Computed values

double perovskite Ba2NiMoO6; HSE06; max. atomic spin moment m_s: 1.734 μB; vs experiment: ordered moment 2.04 μB (for Ni, neutron powder diffraction)
rhombohedral ordered Cs0.5K0.5O4Cl (R-3m); PBEsol; elastic stiffness c44: 9.19 GPa; Poisson's ratio (Voigt–Reuss–Hill average): 0.335; polycrystalline longitudinal elastic wave velocity v_l: 2.701 km s⁻¹; polycrystalline shear wave velocity: 1.345 km s⁻¹; Debye temperature from elastic constants: 174.4 K